Calculated properties

In7Pd5 in I4mm by r2SCAN meta-GGA -> calculated energy gap 0.0 eV
CdCaO2 in Pnma by HISS -> calculated energy gap 2.8 eV [lab value: Cd0.5Ca0.5O (alloy, Fm-3m): optical gap 2.83 eV]
Bi4Mg4RbK3 in I4mm by HSE06 hybrid DFT -> calculated energy gap 0.9 eV
GaB2P3 in P3m1, at 16 GPa by B3PW91 (remark: doubtful: the step to a band edge, which was taken from another method's bands, may not hold here) -> calculated energy gap 0.7 eV
PtPdSi2 in Pmn21, on the lattice of CoPtSi2 by HSE06 hybrid DFT -> calculated energy gap 0.0 eV
LiKS in P4/nmm by HSE06@PBE -> calculated energy gap 4.3 eV
SnRbKCl6 in P3m1 by DFT-LDA -> calculated energy gap 2.5 eV
Ga3BP3Sb in Amm2 by r²SCAN0 -> calculated energy gap 2.3 eV
InAl3As2Sb2 in R3m, -3% biaxial strain in the (0001) plane by DD-r²SCANH -> calculated energy gap 1.3 eV
AuNi2ZnN in P4/mmm by PBEsol+DMFT -> calculated energy gap 0.0 eV
Sn2Pd2Se5S in Cm by DSH -> calculated energy gap 1.9 eV
HfMgN2 in R-3m, -1.5% uniaxial strain along [0001] by LDA (VWN) -> calculated energy gap 1.1 eV
V2ZrCN2 in Imm2, on the lattice of ZrNb2CN2 by r2SCAN meta-GGA -> calculated energy gap 0.0 eV
GaInN2 in P2/m by HSE06 hybrid DFT -> calculated energy gap 1.3 eV [lab value: In0.5Ga0.5N (alloy, wurtzite, P63mc): band gap 1.75 eV (film, 295 K, optical absorption)]
scandium vanadate in I41/amd, on the lattice of DyVO4 by HSE03 -> calculated energy gap 3.8 eV [lab value: unstrained ScVO4 (I41/amd): optical gap 3.49 eV (77 K, lowest band of the luminescence excitation spectrum)]
YRbS2 in R3m by HSE06 hybrid DFT -> calculated energy gap 3.5 eV [lab value: YRbS2 (R-3m): band gap 4.04 eV (doped, band edge in photoluminescence excitation)]
hcp barium, started as Cmcm by HSE06 hybrid DFT -> calculated energy gap 0.0 eV [lab value: Ba (Im-3m): band gap 0 eV (a metal, no gap)]
HfCdNa2Se2Te2 in Fmm2 by DD-PBE0 -> calculated energy gap 2.1 eV
PbSn3Te2Se2 in Cmmm by SG4 -> calculated energy gap 0.0 eV
GaPtTi in P63/mmc by HISS+SOC -> calculated energy gap 0.0 eV
Mg6GeO8 in Fm-3m, -1.5% biaxial strain in the (001) plane by DFT (PBEsol) -> calculated energy gap 4.3 eV
AlGa2P2Sb in Cm, on the lattice of Ga2AlP2As by DFT (PBEsol) -> calculated energy gap 0.6 eV
Ba2Au in P-3m1, +3% shear strain between [11-20] and [0001] by HSE06 hybrid DFT -> calculated energy gap 0.0 eV
Zn2STe in P3m1 by HSE06 hybrid DFT -> calculated energy gap 1.2 eV [lab value: ZnS0.5Te0.5 (alloy): band gap 2.36 eV]
Al3Mg3Sb3SO2 in Cm, on the lattice of Cd3Al3Sb3SO2 by r2SCAN meta-GGA -> calculated energy gap 0.3 eV
In3NiCo2 in P4/mmm by HISS -> calculated energy gap 0.0 eV
SnMn3As in P-4m2 by LDA+SOC -> calculated energy gap 0.0 eV
CuCNS in P63mc by PBEsol+D3 -> calculated energy gap 1.8 eV [lab value: band gap 3.6 eV]
W5V3 in Im-3m, on the lattice of Nb3W5 by HISS -> calculated energy gap 0.0 eV
In2Se5S in P1, +1% uniaxial strain along [001] by HSE06+D3(BJ) -> calculated energy gap 1.4 eV
Ba2AuO2Br in R-3m by HSE06 hybrid DFT -> calculated energy gap 3.6 eV
Ru3NbTaLa in I4/mmm by HSE06 hybrid DFT -> calculated energy gap 0.0 eV